Computed values

Calculations on cubic Fe₄TbLu (F4̄3m, #216) with PBE yield a magnetization M of 0.1 μB/atom.
With SevenNet-0 (machine-learned potential), we obtain for orthorhombic Sc₇YN₈ (Cmmm, #65) a VRH shear modulus G of 103.9 GPa and a Hill-averaged Young's modulus of 264.8 GPa.
With PET-OMat-S (machine-learned potential), we obtain for Cs4ZrGeCl12 (R-3m) a VRH shear modulus G of 4.07 GPa, a Hill-averaged Young's modulus of 10.58 GPa, a second-order elastic constant C11 of 14.02 GPa, a second-order elastic constant C12 of 5.88 GPa, a second-order elastic constant C13 of 5.67 GPa and a second-order elastic constant C33 of 16.06 GPa.
With LDA, we obtain for monoclinic Al₃Ga₃Au₂Ir₂ (Pm, #6) (-0.8% axial strain in the [001] direction) a computed energy gap of 0.0 eV.
Calculations on rutile-type CaCl₂ (at p = 6 GPa) with r²SCAN yield a change in cell volume of -11.75 %.
Calculations on rhombohedral Fe₂BiLaO₆ (R32, #155) with MACE-MPA-0 (machine-learned potential) (remark: without LO-TO splitting) yield a maximum zone-center phonon frequency (no LO-TO splitting) of 479 cm^-1.
Calculations on orthorhombic Fe₄Mn₃YO₁₂ (Immm, #71) with r²SCAN yield a maximum spin magnetic moment on a single atom of 4.060 μB.
Calculations on ZrPt3Si3Ge (Pm) (at 4 GPa) with PBEsol yield an atomic volume of 15 Å³ per atom.
Calculations on monoclinic TiSiP₂I₂ (Pm, #6) (at p = 1 GPa) with r²SCAN+D3(BJ) yield a unit cell dimension a of 6.285 Å, a cell length b of 3.542 Å, a lattice constant c of 6.739 Å, a ρ of 4.336 g/cm³, an average nearest-neighbor distance of 2.455 Å and a shortest center-to-vertex distance in the Ti coordination polyhedron of 2.443 Å.
With LDA, we obtain for NaCl-type ScAs (remark: without LO-TO splitting) a maximum zone-center phonon frequency (no LO-TO splitting) of 258 cm^-1.
With SevenNet-0 (machine-learned potential), we obtain for scheelite HfGeO₄ (+0.75% axial strain in the [110] direction) an atomic volume of 11 Å³ per atom. As measured, unstrained HfGeO4 (I41/a) has a volume of 10.34 Å³/atom (diffraction).
With HSEsol, we obtain for an ultrathin sheet of PbGeS₂Se₂ a computed energy gap of 0.0 eV.
Calculations on monoclinic Al₂Ga₄P₅As (Cm, #8) (biaxially strained by -2% in the (001) plane) with PBEsol yield a hole eff. mass (directional harmonic avg.) of 0.313 mₑ, a strain-induced change in total energy of 8.443 meV per atom and an average in-plane normal stress (+ tensile, − compressive) of -3.269 GPa.
Calculations on rhombohedral Sn₂RbSb₃O₁₂ (R3̄, #148) with HSE06@PBE yield a computed lowest direct bandgap of 3.556 eV.
With PBE0@PBE, we obtain for trigonal ordered In₀.₂₅Ga₀.₇₅Se (P3m1, #156) (-1.5% axial strain in the [112̄0] direction) a computed lowest direct bandgap of 2.049 eV.
Calculations on alpha-SnO (P4/nmm, #129) with PBE+D3 yield an atomic volume of 18 Å³ per atom. In the lab, SnO (P4/nmm) shows a volume of 17.46 Å³/atom (diffraction).
Calculations on rock-salt BaO (Fm-3m) with GW (G₀W₀@PBE) yield a computed lowest direct bandgap of 3.294 eV. In the lab, BaO (Fm-3m) shows a smallest direct gap of 3.98 eV (NaCl type, single crystal, 2 K, direct gap at X point).
With revPBE, we obtain for cubic Zr₃GeO₈ (P4̄3m, #215) a CBM effective mass of 2.21 mₑ.
With RPBE, we obtain for antiperovskite InMn₃C (Pm3̄m, #221) a magnetization M of 1.2 μB/atom.
With GW (G₀W₀@PBE), we obtain for niningerite (MgS) (-1.5% axial strain in the [001] direction) a computed lowest direct bandgap of 5.301 eV.
Calculations on orthorhombic ordered Ga₀.₅Al₀.₅N (Ima2, #46) with PET-OMAD-S (machine-learned potential) yield an enthalpy of formation of -1.0 eV/atom.
Calculations on trigonal ordered ZnS₀.₅Se₀.₅ (P3m1, #156) (biaxially strained by -3.6% in the (0001) plane) with PBEsol yield a computed energy gap of 1.2 eV.
Calculations on orthorhombic Ti₃SrBa₂O₉ (Amm2, #38) with TPSS (remark: doubtful: it includes the strain energy of another functional's geometry) yield an enthalpy of formation of -3.2 eV/atom.
With r²SCAN, we obtain for rhombohedral AlGaIn₂P₄ (R3m, #160) an atomic volume of 23 Å³ per atom.